Benchmark for C7H5AlCl2O2 (P-1)

Volume. Calculations give 13.05 Å³/atom with r2SCAN+D3(BJ), 13.15 Å³/atom with r2SCAN+D4, 12.96 Å³/atom with rVV10, 12.87 Å³/atom with vdW-DF3-opt2, 13.14 Å³/atom with HSE06+D3(BJ), 12.11 Å³/atom with LDA and 12.9 Å³/atom with r2SCAN+rVV10. Measurements give 13.42 Å³/atom (100 K, diffraction).